Computed values

Calculations on the (0001) surface of corundum-type Ti2O3 (space group R-3c) (9.3 Å film) with SevenNet-0 (machine-learned potential) yield a surface energy of 1.12 J/m2.

With TPSS, we obtain for neutral antisite antimony on the indium sublattice (Sb(In)) in InSbNi2O6 (space group R3) (40 atoms per supercell) (remark: not the ground state) a net spin moment of the cell of 16 μB and a largest spin moment on one atom of 1.607 μB.

Calculations on a neutral native germanium interstitial (Ge(i)) in α-quartz germanium dioxide (space group P3_221) (27 atoms per supercell) with DFT (LDA) yield a largest shift of a host atom of 1.415 Å.

With DFT-PBE, we obtain for the (100) surface of hafnium oxide (space group P4_2/nmc) (thickness t = 10.7 Å) a computed smallest direct gap of 3.772 eV. Measurements on bulk HfO2 (monoclinic, P21/c) find a smallest direct gap of 5.61 eV (powder, 300 K, diffuse reflectance).

With DFT (LDA), we obtain for ordered CsGeCl1.5Br1.5 (space group Cm) an energy of formation of -1.48 eV/atom.

With DFT-r2SCAN, we obtain for the (10-10) surface of ZnNiTe2 (space group P-3m1) (thickness t = 11.0 Å) (remark: doubtful: it includes the strain energy of another functional's geometry) a surface energy of 0.20 J/m2.

Calculations on SnGeSi10 (space group Pm) with DFT-r2SCAN yield a mean electron mass of 0.26 m_e.

Calculations on tellurium on the arsenic site (Te(As)) (next to 4 In) in In2GaAs2Sb (space group P3m1) (1 in every 8 substituted) with SCAN yield a density of states within about 0.4 eV of the Fermi level of 0.125 states/eV per atom.